GGA-PBEsol run on Ba₂IKO₆ (R3̄), +1.6% uniaxial strain parallel to [112̄0] finished: electron effective mass m* = 0.61 mₑ
AM05 run on AuGa₂MnRh₂Ti₂ (P4̄m2) finished: V/N = 14.0 A^3/atom
GGA-PBEsol run on yuanjiangite (AuSn), -1% biaxial strain parallel to (0001) finished: theoretical VBM–CBM gap = 0.00 eV; vs lab value: unstrained AuSn (B8_1, P63/mmc): band gap = 0 eV (a metal, no gap)
r2SCAN0 run on CIn₂N₂O₂ (P3̄m1) finished: theoretical minimum direct band gap = 4.543 eV
r2SCAN+D3(BJ) run on CdN₆ (P2₁/c) (remark: doubtful: it includes the strain energy of another functional's geometry) finished: heat of formation = 0.40 eV atom⁻¹; vs lab value: CdN6 (Pbca): formation enthalpy = 445 kJ/mol
PBEsol+DMFT run on Fe9Co2Mn (P4/mmm) finished: long-time d-shell moment in the paramagnet (maximum over sites) = 3.017 Bohr magnetons, largest instantaneous d-shell moment m_inst = 3.343 Bohr magnetons
HSE run on InSb₂Sn (Cmmm) finished: theoretical VBM–CBM gap = 0.00 eV
MACE-MPA-0 (machine-learned potential) run on Cr₃GaN (Cmcm) finished: modulus of rigidity (Hill average) = 62.24 GPa, Hill Young's modulus EH = 160.4 GPa, ν (Hill average) = 0.289, polycrystalline longitudinal elastic wave velocity vl = 5.379 km s⁻¹, speed of sound (shear waves, polycrystal) = 2.931 km s⁻¹, Debye temperature from elastic constants = 437.8 K
GGA-PBEsol run on CeIn₂Pt (Cmcm) (remark: doubtful: the average over energy may be far from the value at the Fermi level itself, and can even change the other way) finished: average DOS within approximately ±0.2 eV of the Fermi level = 2.546 states/eV per atom
vdW-DF3-opt1 run on O₄PbSr₂ (P2₁/c) finished: electron effective mass m* = 0.40 mₑ
GLLB-SC run on PbS (P63mc), +1% biaxial strain in the (0001) plane finished: theoretical VBM–CBM gap = 1.01 eV; vs lab value: unstrained PbS (phase not stated): band gap = 0.4 eV (195 K)
MACE-MPA-0 (machine-learned potential) run on AlN₃Sc₂ (Cm) finished: heat of formation = -1.60 eV atom⁻¹
CHGNet 0.3.0 (machine-learned potential) run on Fe2AsO (Imma) finished: lowest zone-center optical phonon frequency (negative if imaginary) = -183.6 cm⁻¹
GGA-PBEsol run on HgSn₂Sr (Cmcm) finished: V/N = 29.2 A^3/atom
PET-OMat-S (machine-learned potential) run on V3NbAl2N2 (P3m1), -3% biaxial strain in the (11-20) plane finished: E_strained − E_unstrained = 25.59 meV atom⁻¹, mean biaxial stress (tension positive) = -11.01 GPa
GGA-PBEsol run on Ca₂CuRh₃ (R3̄m) finished: V/N = 17.0 A^3/atom
BEEF-vdW run on CaO₈Ti₄Zn (Amm2) finished: theoretical VBM–CBM gap = 0.00 eV
r2SCAN+rVV10 run on Sc5P4S (I4/mmm), at 6 GPa finished: average DOS within approximately ±0.2 eV of the Fermi level = 0.183 states/eV per atom
GGA-PBEsol run on ordered In₀.₈Al₀.₂P₀.₆Sb₀.₄ (Imm2), external pressure of 4 GPa (remark: doubtful: the gap is so narrow that the bands may be inverted) finished: electron effective mass m* = 0.06 mₑ
r²SCAN run on As₃B₅GaN₃ (Cm), fixed GaB₅N₃P₃ cell finished: average DOS within approximately ±0.4 eV of the Fermi level = 0.154 states/eV per atom
MACE-MPA-0 (machine-learned potential) run on FeNiPd (I4mm) finished: modulus of rigidity (Hill average) = 68.30 GPa, Hill Young's modulus EH = 180.6 GPa, E − E(C2/m) = 1.36 meV atom⁻¹, ν (Hill average) = 0.322, polycrystalline longitudinal elastic wave velocity vl = 5.251 km s⁻¹, speed of sound (shear waves, polycrystal) = 2.690 km s⁻¹
GGA-PBEsol run on AsCuSe (P2₁/m) finished: heat of formation = 0.00 eV atom⁻¹
r2SCAN+D3(BJ) run on AlGa₂N₃ (P3̄m1) finished: theoretical minimum direct band gap = 2.170 eV; vs lab value: AlGa2N3 (alloy, P63mc): band gap = 4.09 eV (film, photoluminescence peak)
LAK run on γ′-Co₃Ta, -1.5% uniaxial strain parallel to [111] finished: average DOS within approximately ±0.2 eV of the Fermi level = 0.589 states/eV per atom, mean magnitude of the group velocity on the Fermi surface = 3.124 10⁵ m/s